Simulation summary

Q: What does rev-vdW-DF2 give for WSSe (P6̄m2)?
A: The calculated smallest direct gap is 0.938 eV.
In the lab, WSSe (alloy, P63/mmc) shows an optical gap of 1.77 eV (1 layer, micro-photoluminescence peak).

Task: estimate the PBEsol+DMFT result for full-Heusler MnFe₂Si (under biaxial strain of +3% in the (001) plane, other dimensions fixed).
Answer: max. long-lived d moment (PM state) 2.813 Bohr magnetons and maximum equal-time d-shell moment 3.130 Bohr magnetons

Task: estimate the PBEsol result for Eu₄Sb₂O (I4/mmm) (biaxially strained by +0.8% in the (001) plane).
Answer: cell parameter a 4.804 Å, c 16.41 Å, ρ 7.607 g cm⁻³, mean NN distance 2.726 Å, minimum first-shell coordination distance d_min of O 2.402 Å and maximum distance from O to its first-shell neighbors 2.402 Å
In the lab, unstrained Eu4Sb2O (I4/mmm) shows a = 4.919, c = 17.124 Å.

Q: What does PBEsol give for Cu₃CS₄ (I4̄2m) (under uniaxial strain of +0.5% in the [001] direction)?
A: The calculated electronic band gap is 0.0 eV.

Task: estimate the PBEsol result for CePt₂Al₂ (P4/nmm) (remark: doubtful).
Answer: density of states N(E) averaged over approximately E_F ± 0.2 eV 1.373 states/eV per atom

Q: What does PBEsol give for a sheet of LiC12?
A: The formation energy per atom is 0.0 eV per atom.

Q: What does r²SCAN give for Hf6Zn4CdSi (Cmmm)?
A: The volume is 18 A^3/atom.

Q: What does r²SCAN give for Cr7Ga (I4/mmm) (remark: doubtful)?
A: The C13 is 43.60 GPa, the C33 is 246.6 GPa, the C44 is 127.0 GPa, the largest local magnetic moment (spin contribution) is 2.791 Bohr magnetons, the Voigt-Reuss-Hill Poisson ratio ν_VRH is 0.115 and the v_L (polycrystal) is 6.322 km/s.